| crystal | space group | case | functional | result | experiment |
|---|---|---|---|---|---|
| Ca₄SeO₃ | Pm3̄m, no. 221 | - | LDA | ΔHf -2.65 eV atom⁻¹ | - |
| Zn₂STe | P4̄m2, no. 115 | - | HSE06 | calculated electronic band gap 1.92 eV | ZnS0.5Te0.5 (alloy): band gap 2.36 eV |
| TaWTiRu | F4̄3m, no. 216 | fixed TaWMoRu cell | PBEsol | intrinsic resistivity at 300 K 9.7 μΩ-cm | - |
| RuO2 | P42/mnm | +1.5% biaxial strain in the (001) plane | GFN1-xTB (tight binding) | strain energy Es 4.824 meV per atom; ⟨σ∥⟩ (tension positive) 4.068 GPa | - |
| CaCd₂ | P6/mmm, no. 191 | - | PBE | mean density of states in a window of roughly ±0.4 eV centred on EF 0.590 states/eV per atom | - |
| cadmium(II) sulfide (CdS) | Cmc2₁, no. 36 | - | PBEsol | calculated electronic band gap 1.09 eV | CdS (wurtzite, P63mc): band gap 2.45 eV |
| rock-salt RbI | Fm-3m | at 4 GPa | PBEsol | hole effective mass mh* harmonically averaged over directions 0.759 m_e; elastic modulus C11 74.97 GPa; elastic modulus C12 6.50 GPa; elastic modulus C44 0.12 GPa | RbI (NaCl structure, Fm-3m) at ambient pressure: C12 3.6 GPa (single crystal, 4.2 K, adiabatic); RbI (cubic, Fm-3m) at ambient pressure: C11 25.56 GPa (single crystal, 300 K); RbI (rock salt, Fm-3m) at ambient pressure: C44 2.81 GPa (single crystal) |
| Mo₂NbCN₂ | P3m1, no. 156 | - | PBEsol | intrinsic resistivity at 300 K 26.6 μΩ-cm | - |
| TiWCuAl | F4̄3m, no. 216 | - | PET-MAD-S 1.6 (machine-learned potential) | lowest optical phonon frequency at Γ (imaginary shown as negative) 167.6 cm^-1 | - |
| Al₃S₂ | R32, no. 155 | - | PBE | ΔHf -0.12 eV atom⁻¹ | - |
| C54 TiSi2 | Fddd | +0.75% uniaxial strain along [010] | PBEsol | volume 13.9 Å^3/atom | unstrained TiSi2 (Fddd): volume 14.14 Å³/atom (diffraction) |
| NiAs-type scandium monotelluride | - | - | r2SCAN | basal-plane ρe-ph at 300 K 63.62 μΩ-cm; phonon contribution to the c-axis resistivity at 300 K 27.75 μΩ-cm; e-ph coupling constant 0.341; electron MFP at 300 K 4.776 nm | - |